DFT results

crystal; symmetry; system; experiment; method; V/N [Å³/atom]
In5N2P3; R3m; -; -; r2SCAN; 21.4
Ba3Lu4O9; R3; (10-10) plane strained biaxially by -2.4%; unstrained Ba3Lu4O9 (R3): volume 16.24 Å³/atom (diffraction); PBEsol; 15.4
wurtzite BeSe; P63mc; -1.5% biaxial strain in the (11-20) plane; -; PBEsol; 16.5
AuGeSiP3; Cm; -; -; optB88-vdW; 20.7